DFT results

| Compound | Symmetry | System | Functional | Calculated electronic band gap [eV] | observed |
|---|---|---|---|---|---|
| C | Fd-3m | (110) surface, 8.8 Å film, hydrogen-capped | rSCAN | 2.50 | bulk C (diamond, Fd-3m): band gap 5.5 eV (bulk) |
| ZrO2 | Pca21 | - | HSE06@PBE | 5.93 | ZrO2 (P21/c): band gap 5.5 eV |